{"compound": "Pb1 Pu3 Rb3 S8", "space_group": "R-3m, no. 166", "method": "r²SCAN+rVV10", "saturation magnetization [T]": 0.34, "DOS spin polarization at E_F [%]": 100}
{"compound": "Li4AmAs2", "space_group": "R-3m", "method": "r²SCAN", "saturation magnetization [T]": 0.64, "DOS spin polarization at E_F [%]": 100}
{"compound": "As1 C2 Cr4 Ge1", "space_group": "P-6m2, no. 187", "method": "r²SCAN", "saturation magnetization [T]": 0.012, "DOS spin polarization at E_F [%]": 32}
{"compound": "NbPo2", "space_group": "R3m", "method": "r²SCAN+rVV10", "saturation magnetization [T]": 0.12, "DOS spin polarization at E_F [%]": -31}
{"compound": "K3CeBi2Se6", "space_group": "C2/m", "method": "r²SCAN+rVV10", "saturation magnetization [T]": 0.032}
{"compound": "Ba1 Br2 C1 Eu1 N2", "space_group": "Cm, no. 8", "method": "r²SCAN", "saturation magnetization [T]": 0.47}
{"compound": "Mn2 Na2 Se6 U1", "space_group": "C2/m, no. 12", "method": "r²SCAN+rVV10", "saturation magnetization [T]": 0.44, "DOS spin polarization at E_F [%]": 100}
{"compound": "RbO2", "space_group": "Immm", "method": "r²SCAN", "saturation magnetization [T]": 0.20}
{"compound": "F6 Sn1 Tl2 V1", "space_group": "Pmmn, no. 59", "method": "r²SCAN+U", "saturation magnetization [T]": 0.19}
{"compound": "Ni1 Pt1", "space_group": "Cm, no. 8", "method": "r²SCAN", "saturation magnetization [T]": 0.54, "DOS spin polarization at E_F [%]": -58, "expt.": "Ni0.5Pt0.5 (alloy, Fm-3m): saturation moment per atom 0.22 μB (average moment per atom)"}
{"compound": "Ba4 Bi1 S2", "space_group": "Cmcm, no. 63", "method": "r²SCAN+rVV10", "saturation magnetization [T]": 0.042, "DOS spin polarization at E_F [%]": 57}
{"compound": "Fe8 Ta3 Ti1", "space_group": "R3m, no. 160", "method": "r²SCAN", "saturation magnetization [T]": 1.13, "DOS spin polarization at E_F [%]": 23}
{"compound": "Rb2NaNpCl6", "space_group": "P21/c", "method": "r²SCAN+U", "saturation magnetization [T]": 0.15}
{"compound": "Br5 Pu1 Tl1", "space_group": "C2/c, no. 15", "method": "r²SCAN+rVV10", "saturation magnetization [T]": 0.20}
{"compound": "V6Mn5Fe", "space_group": "Immm", "method": "r²SCAN", "saturation magnetization [T]": 0.14, "DOS spin polarization at E_F [%]": -1}
{"compound": "Al1 La1 Mn1 Ni3", "space_group": "P-6m2, no. 187", "method": "r²SCAN", "saturation magnetization [T]": 0.51, "DOS spin polarization at E_F [%]": -16}
{"compound": "C2 Fe5 Mn5 Si2", "space_group": "Cmcm, no. 63", "method": "r²SCAN", "saturation magnetization [T]": 1.39, "DOS spin polarization at E_F [%]": 9}
{"compound": "Ga2 Sc2 Zn1", "space_group": "C2/m, no. 12", "method": "r²SCAN", "saturation magnetization [T]": 0.070, "DOS spin polarization at E_F [%]": 27}
{"compound": "Co6 Nb1 V1", "space_group": "R3m, no. 160", "method": "r²SCAN", "saturation magnetization [T]": 0.52, "DOS spin polarization at E_F [%]": -58}
{"compound": "Mg3 Ru1 Y4", "space_group": "P4/mmm, no. 123", "method": "r²SCAN", "saturation magnetization [T]": 0.017, "DOS spin polarization at E_F [%]": 12}
{"compound": "C1 Co2 P1 Sc1", "space_group": "Cmcm, no. 63", "method": "r²SCAN", "saturation magnetization [T]": 0.10, "DOS spin polarization at E_F [%]": 17}
{"compound": "TlCo2CrCl8", "space_group": "R-3", "method": "r²SCAN+U+rVV10", "saturation magnetization [T]": 0.12}
{"compound": "La1 Np3 Rb4 Se8", "space_group": "R-3m, no. 166", "method": "r²SCAN+rVV10", "saturation magnetization [T]": 0.27}
{"compound": "Nb1 Ru5 V6", "space_group": "Cmmm, no. 65", "method": "r²SCAN", "saturation magnetization [T]": 0.14, "DOS spin polarization at E_F [%]": 61}
{"compound": "Cr1 S6 Ti2", "space_group": "C2/m, no. 12", "method": "r²SCAN+rVV10", "saturation magnetization [T]": 0.16, "DOS spin polarization at E_F [%]": 34}
{"compound": "Ba2 Br1 Eu1 O3", "space_group": "P4/nmm, no. 129", "method": "r²SCAN", "saturation magnetization [T]": 0.46}
{"compound": "K4CrS4", "space_group": "P42/nmc", "method": "r²SCAN+rVV10", "saturation magnetization [T]": 0.092}
{"compound": "Fe5Rh3", "space_group": "Im-3m", "method": "r²SCAN", "saturation magnetization [T]": 2.06, "DOS spin polarization at E_F [%]": -43}
{"compound": "Cs5PtAs2", "space_group": "P63/mmc", "method": "r²SCAN+rVV10", "saturation magnetization [T]": 0.036, "DOS spin polarization at E_F [%]": -96}
{"compound": "Ba1 Cl8 Na2 Np1", "space_group": "P2/m, no. 10", "method": "r²SCAN+U", "saturation magnetization [T]": 0.094}
{"compound": "B4 Eu4 F2 O11", "space_group": "C2/c, no. 15", "method": "r²SCAN", "saturation magnetization [T]": 1.27}
{"compound": "Fe6CoRh", "space_group": "Cmmm", "method": "r²SCAN", "saturation magnetization [T]": 2.34, "DOS spin polarization at E_F [%]": -20}